Computed values

We ran DFT-PBEsol on CaCl2-type CaBr2 (space group Pnnm) and found that its volume is 32 Å³ per atom. In experiments on CaBr2 (Pnnm), the volume is 32.74 Å³/atom (diffraction).
When double perovskite cesium sodium indium chloride (biaxially strained by +1.6% in the (001) plane, cell otherwise fixed) is calculated with GLLB-SC, the mean electron mass is 0.58 electron masses.
When HfZr2TiO8 (space group Cmmm, no. 65) ((001) plane strained biaxially by -1%) is calculated with PET-MAD-S 1.6 (machine-learned potential), the energy relative to the unstrained cell is 2.757 meV/atom and the mean in-plane stress, positive in tension is -3.684 GPa.
We ran PET-OMat-S (machine-learned potential) on ordered ZnS0.75Se0.25 (space group P3m1, no. 156) (uniaxially strained by +2% along [11-20]) and found that its energy relative to the unstrained cell is 2.165 meV/atom and its uniaxial stress, positive in tension is 1.627 GPa.
We ran Stillinger-Weber (force field) on zinc-blende ZnS (space group F-43m, no. 216) ((001) plane strained biaxially by +3%) and found that its volume is 20 Å³ per atom. In experiments on unstrained ZnS (F-43m), the volume is 20.51 Å³/atom (diffraction).
We ran DFT-PBEsol on TiNbO4 (space group I-4m2, no. 119) ((001) plane strained biaxially by +0.8%) and found that its density of states within about 0.2 eV of the Fermi level is 0.603 states/eV per atom, its spin polarisation near the Fermi level is 63.73 % and its largest spin moment on one atom is 0.336 μB.
When Sc3InAlN5 (space group R3m, no. 160) (uniaxially strained by +2% along [1-100]) is calculated with DFT (LDA) (remark: doubtful), the mean electron mass is 0.45 electron masses.
When Sn2Sb2Te5 (space group R3m) (+2% biaxial strain in the (0001) plane, other dimensions held) is calculated with rev-vdW-DF2, the energy relative to the unstrained cell is 6.485 meV/atom and the mean in-plane stress, positive in tension is 1.496 GPa.